First-principles data

Experiment gives AgGaTe2 (I-42d) a band gap of 1.31 eV (chalcopyrite, 300 K, direct). We ran DD-r²SCANH with spin-orbit coupling on AgGaTe2 (space group I-42d) and found that its calculated band gap is 1.05 eV.
When InSbS₃ (space group No. 62) is calculated with HSE06+D3, the calculated band gap is 2.04 eV.
We ran r²SCAN0 on spinel Lu₂MgS₄ and found that its calculated band gap is 3.89 eV.
We ran GW (G₀W₀@r²SCAN) on Tl₆WO₁₂ (space group No. 148) (start: r²SCAN) and found that its calculated band gap is 1.27 eV.
When Y4Zr3O12 (space group P1) is calculated with DD-r²SCANH with spin-orbit coupling, the calculated band gap is 6.92 eV.
Experiment gives ZrSe2 (P-3m1) an optical gap of 1.2 eV (nominal composition, actually Se-deficient, optical measurements). We ran vdW-DF3-opt2 on CdI2-type ZrSe₂ and found that its calculated band gap is 0.10 eV.
When K₂WSe₄ (space group No. 62) is calculated with HSE06, the calculated band gap is 1.81 eV.
We ran HSE06 on Li₂B₂S₅ (space group No. 63) and found that its calculated band gap is 3.44 eV.
We ran DD-r²SCANH with spin-orbit coupling on SiSeS (space group No. 14) and found that its calculated band gap is 4.38 eV.
We ran r2SCAN on In₂AsSe (space group No. 123) and found that its calculated band gap is 0.00 eV.
We ran HSE06 on Sn₂Te₅ (space group No. 12) and found that its calculated band gap is 0.39 eV.
When Sr2AlNbO6 (space group Fm-3m) (no spin) is calculated with r2SCAN, the calculated band gap is 3.50 eV.
We ran HSE06 on Sr₃TaSb₃O (space group No. 62) and found that its calculated band gap is 1.40 eV.
Measurements on Cu3SbS3 (I-43m) find a band gap of 1.0 eV (approximate). We ran DD-RSH-CAM with spin-orbit coupling on Cu₃SbS₃ (space group No. 19) and found that its calculated band gap is 2.09 eV.
When Sr₆CeO₈ (space group No. 225) is calculated with HSE06, the calculated band gap is 4.70 eV.
When Li₂ZnSiSe₄ (space group No. 82) is calculated with HSE06, the calculated band gap is 3.77 eV.
We ran HSE06 on LiCuGa₂Te₄ (space group No. 82) and found that its calculated band gap is 1.80 eV.
When CoPSe (space group No. 61) is calculated with HSE06, the calculated band gap is 1.46 eV.
We ran G0W0 with spin-orbit coupling on Mg₂ZnS₃ (space group No. 36) and found that its calculated band gap is 4.92 eV.
We ran HSE06 on Y2PbTe (space group I41/amd) and found that its calculated band gap is 0.00 eV.
When CaNbO₄ (space group No. 14) is calculated with HSE06, the calculated band gap is 3.84 eV.
When AgCuZnSnTe₄ (space group No. 82) is calculated with r2SCAN, the calculated band gap is 0.43 eV.
We ran HSE06 on YCr(BO₃)₂ (space group No. 148) and found that its calculated band gap is 5.16 eV.
When HgCd₂SeS₂ (space group No. 36) is calculated with an optimally tuned hybrid with spin-orbit coupling, the calculated band gap is 1.71 eV.
When Y2Sc2Hg2O (space group I4/mmm) is calculated with HSE06, the calculated band gap is 0.00 eV.
In experiments on Sr2GaSbO6 (I4/m), the band gap is 3.83 eV (B-site ordered tetragonal double perovskite, powder, 300 K, diffuse reflectance). We ran r2SCAN on tetragonal double perovskite Sr₂GaSbO₆ and found that its calculated band gap is 2.19 eV.
We ran HSE06 on TlIn₃Se₄ (space group No. 97) and found that its calculated band gap is 0.62 eV.
Measurements on BiTeCl (P63mc) find a band gap of 0.77 eV (an absorption edge that doping may raise slightly, at 5 K, by infrared transmission, on thin flakes). When BiTeCl (space group No. 186) is calculated with HSE06, the calculated band gap is 1.81 eV.
When CdAlSbTe (space group No. 160) is calculated with DD-RSH-CAM with spin-orbit coupling, the calculated band gap is 1.72 eV.
We ran r2SCAN on YSbO₄ (space group No. 125) and found that its calculated band gap is 3.00 eV.
We ran PBEsol on ordered ScSe₀.₈S₀.₂ (space group No. 87) and found that its calculated band gap is 0.00 eV.
We ran HSE06 on KTbTe₄ (space group No. 125) (remark: 4f levels left out) and found that its calculated band gap is 0.70 eV.